Calculations on InGa5P3As3 in Cm (-2.25% biaxial strain in the (001) plane, other dimensions held) with GW (G0W0 from PBE) yield a calculated E_gap of 1.54 eV.

Calculations on Mo3Al5 in P4/mmm (+4.5% shear strain between [110] and [001]) with PBEsol yield a calculated E_gap of 0.00 eV.

With PBE, we obtain for beta-tungsten diphosphide (+2.4% uniaxial strain along [100], other dimensions held) a calculated E_gap of 0.00 eV. As measured, unstrained WP2 (Cmc21) has a band gap of 0 eV (a metal, no gap).

With r2SCAN+SOC, we obtain for SrAg2Hg in Cmcm (+3.6% uniaxial strain along [001], other dimensions held) a calculated E_gap of 0.00 eV.

Calculations on Al2CS in R3m (-1% biaxial strain in the (0001) plane) with r2SCAN+D3(BJ) yield a calculated E_gap of 1.20 eV.

With PBE, we obtain for MgAgAs-type ScAuSn (-1.5% uniaxial strain along [001]) (remark: doubtful: the gap is so narrow that the bands may be crossed or inverted) a calculated E_gap of 0.07 eV.

With GW (G0W0 from LDA), we obtain for K3Cl2Br in P-6m2 (on the lattice of Rb3Cl2Br) a calculated E_gap of 6.69 eV.

Calculations on SnCdO2 in P4mm with LDA yield a calculated E_gap of 0.32 eV.

Calculations on Pb2FeTaO6 in P4/mmm (+2.4% biaxial strain in the (001) plane) with r2SCAN (remark: not the ground state) yield a calculated E_gap of 0.00 eV.

With PBE, we obtain for MgZnO2 in R-3m (-0.8% biaxial strain in the (0001) plane) a calculated E_gap of 2.45 eV. In the lab, MgZnO2 (alloy, P63mc) shows a band gap of 4.5 eV (film).

With r2SCAN, we obtain for Ta2NbC3 in P-6 (on the lattice of Ta2NbN3) a calculated E_gap of 0.00 eV.

Calculations on wurtzite aluminium nitride with GW (G0W0 from PBE) yield a calculated E_gap of 5.77 eV. Measurements on AlN (P63mc) find a band gap of 6.0 eV (wurtzite, 300 K).